Formula; Symmetry; Case; Method; Average volume per atom [A^3/atom]; experiment
B3PSb2; P3m1; biaxially strained by +2% in the (0001) plane; PBEsol; 16; -
LiFeAs (lithium iron arsenide); P4/nmm; magnetic ordering: ferromagnetic; PBE; 15; LiFeAs (P4/nmm): volume = 14.94 Å³/atom (100 K, diffraction)
Li2SnN2; P-3m1; -; PBE; 10; -
AlIn3As4; P-43m; -; LDA; 26; -
CaGa2; P63/mmc; -; PET-OMat-S (machine-learned potential); 22; -
Nb3Mo3C4; P4mm; biaxially strained by -1.6% in the (001) plane; PBEsol; 12; -
Ti3Co3Ge2Si; P-6; biaxially strained by -0.75% in the (10-10) plane; MACE-MPA-0 (machine-learned potential); 13; -
Na2NiTiO4; P2/m; +1.5% biaxial strain in the (100) plane; PBE; 11; -